PtNiS<sub>4</sub> (space group #10) was studied in N12-SX, where its theoretical energy gap equals 0.00 eV.

The (1 0 0) face of BaPdSi<sub>3</sub> (space group #107) (thickness t = 8.7 Å) was studied in HISS, where its work function φ equals 3.63 eV.

A zinc-on-silver substitution (Zn<sub>Ag</sub>) in LaAgMo<sub>2</sub>O<sub>8</sub> (space group #82) (1 in every 4 substituted) was studied in DFT (r2SCAN), where its cell parameter a equals 5.350 Å, its lattice parameter c equals 11.50 Å, its doped-site bond distance d<sub>avg</sub>, averaged over the 8 nearest neighbours equals 2.453 Å and its volume change per atom equals -1.570 %.

Ag substituting for Cd in CdGeN2 (space group I-42d) (25% Ag) was studied in WC, where its theoretical largest energy gap near the Fermi level equals 0.420 eV and its theoretical occupied-unoccupied gap equals 0.000 eV.

Within rev-vdW-DF2, a 2D sheet of As<sub>5</sub>P (space group #39) (1 ML) is found to have a hole effective mass m<sub>h</sub>* harmonically averaged over directions of 0.165 m0.

A manganese-on-ruthenium substitution (Mn<sub>Ru</sub>) in RuO<sub>2</sub> (space group #136) (1 in every 8 substituted) was studied in DFT (r2SCAN), where its doped-site bond distance d<sub>avg</sub>, averaged over the 6 nearest neighbours equals 1.917 Å.

A neutral aluminum-on-titanium antisite (Al<sub>Ti</sub>) (next to 4 Al, 6 Nb and 4 Ti) in Ti<sub>3</sub>Nb<sub>2</sub>Al<sub>2</sub> (space group #166) (28-atom cell, μ<sub>i</sub> = μ<sub>i</sub>(pure element)) was studied in OFR2 (remark: doubtful: it includes the strain energy of another functional's geometry), where its ΔE<sub>f</sub> equals -0.36 eV.

Within SCAN+rVV10, WV2O6 (space group P42/mnm) is found to have a mean density of states in a window of roughly ±0.4 eV centred on E<sub>F</sub> of 0.306 states/eV per atom, a spin polarization ratio near the Fermi energy of 99.04 % and a largest local magnetic moment (spin contribution) of 1.786 μ_B. As measured, WV2O6 (P42/mnm) has an ordered moment of 0.9 μB (for V, neutron powder diffraction).

The (100) surface of SrRh2Bi2 (space group P21/m) (9.6 Å film) was studied in DFT (PBEsol), where its theoretical energy gap equals 0.00 eV.

The (1 1 1) face of RhPt<sub>3</sub> (space group #221) (thickness t = 4.5 Å) was studied in r2SCAN+SOC (remark: doubtful), where its mean density of states in a window of roughly ±0.2 eV centred on E<sub>F</sub> equals 1.870 states/eV per atom.

HfWPd2Si2 (space group Pmn21) was studied in DFT (PBEsol), where its mean density of states in a window of roughly ±0.4 eV centred on E<sub>F</sub> equals 0.496 states/eV per atom.

Within DFT (PBEsol), the (10-10) face of La<sub>4</sub>AgZn<sub>2</sub>Al (space group #166) (thickness t = 6.1 Å) is found to have a mean density of states in a window of roughly ±0.2 eV centred on E<sub>F</sub> of 0.905 states/eV per atom.

Within r2SCAN+SOC, Sc<sub>2</sub>Nb<sub>3</sub>C<sub>4</sub> (space group #12) (remark: doubtful: it includes the strain energy of another functional's geometry) is found to have a formation energy of -0.81 eV per atom.

The (11-20) surface of YAuSi (space group P-6m2) (10.7 Å film) was studied in DFT (r2SCAN), where its theoretical energy gap equals 0.00 eV.

The (100) surface of BaNi2Si (space group Pmmn) (8.0 Å film) was studied in DFT (LDA), where its work function φ equals 3.01 eV.

The (001) surface of Mo3Zn2N (space group P4132) (5.0 Å film) was studied in SevenNet-0+D3(BJ) (machine-learned potential), where its surface energy per unit area equals 2.82 J m⁻².

SrLaAuGe (space group #216) was studied in r2SCAN+SOC, where its mean density of states in a window of roughly ±0.4 eV centred on E<sub>F</sub> equals 0.293 states/eV per atom.

The (1 0 1) face of ZrV<sub>2</sub>Ga<sub>4</sub> (space group #139) (thickness t = 8.0 Å) was studied in DFT (LDA), where its work function φ equals 4.85 eV.

Au substituting for Ni in CuNiP (space group F-43m) (1 in 8) was studied in hybrid DFT (HSE06), where its mean density of states in a window of roughly ±0.4 eV centred on E<sub>F</sub> equals 0.441 states/eV per atom.

A (10-10) slab of HfNbCSn (approximately 8 Å thick, with Ge on the outermost Sn sites) was studied in HISS, where its theoretical energy gap equals 0.00 eV.

Within DFT (r2SCAN), a sodium-on-strontium substitution (Na<sub>Sr</sub>) in α-Sr<sub>2</sub>VO<sub>4</sub> (1 in every 10 substituted) is found to have a mean density of states in a window of roughly ±0.4 eV centred on E<sub>F</sub> of 0.257 states/eV per atom, a spin polarization ratio near the Fermi energy of 90.29 %, a total spin magnetic moment of the cell of 3.949 μ_B and a largest local magnetic moment (spin contribution) of 0.724 μ_B.

Within DFT (r2SCAN), the (11-20) face of SrBeAsH (space group #156) (thickness t = 5.9 Å) is found to have an E<sub>vac</sub> − E<sub>CBM</sub> of 2.78 eV.

Within DFT (r2SCAN), the (100) surface of CaNiAgGe (space group P4/nmm) (9.8 Å film) is found to have a work function φ of 3.36 eV.

A thallium-on-aluminum substitution (Tl<sub>Al</sub>) (site 2 of 2) in In<sub>4</sub>GaAl<sub>3</sub>P<sub>8</sub> (space group #8) (1 in every 6 substituted) was studied in BLYP (remark: doubtful: it includes the strain energy of another functional's geometry), where its substitution energy E<sub>sub</sub> equals 2.36 eV.

Within DFT (r2SCAN), a nitrogen-on-oxygen substitution (N<sub>O</sub>) (3-fold site) in MgNi<sub>4</sub>O<sub>8</sub> (space group #166) (1 in every 16 substituted) (remark: not the ground state) is found to have a substitution energy E<sub>sub</sub> of 3.49 eV.

Within DFT (PBEsol), the (010) surface of HgZn4S4Se (space group Imm2) (7.8 Å film) is found to have a theoretical lowest direct bandgap of 1.470 eV.

Within DFT (r2SCAN), a neutral Pt-on-Cu antisite in MoPt9Cu2 (space group P4/mmm) (48-atom cell) is found to have a mean density of states in a window of roughly ±0.4 eV centred on E<sub>F</sub> of 0.952 states/eV per atom.

Within DFT (PBEsol), a (101) film of BaCo2Si2 (about 11 Å thick (on the ordered crystal's own axes), with As for the outermost Si) is found to have an avg. NN distance r<sub>NN</sub> of 2.418 Å, a geometric thickness (center to center of the outermost atoms) of 10.16 Å and a nearest-neighbour separation between a substitutional atom and the host film of 2.216 Å.

Within DFT (PBEsol), MnPdNi<sub>4</sub> (space group #2) is found to have a net spin moment of 1.02 μ_B/atom.

The (0 0 1) face of PbSnSe<sub>2</sub> (space group #65) (thickness t = 15.1 Å) was studied in r2SCAN+rVV10, where its surface energy per unit area equals 0.34 J m⁻².

CrPd4Au4 (space group I4/mmm) was studied in DFT (r2SCAN) (remark: not the ground state), where its formation energy equals -0.14 eV per atom.

Neutral interstitial oxygen (O<sub>i</sub>) in Hf<sub>3</sub>TiS<sub>4</sub>Se<sub>4</sub> (space group #164) (36-atom cell, μ<sub>i</sub> = μ<sub>i</sub>(pure element)) was studied in SevenNet-l3i5+D3(BJ) (machine-learned potential), where its ΔE<sub>f</sub> equals -2.17 eV.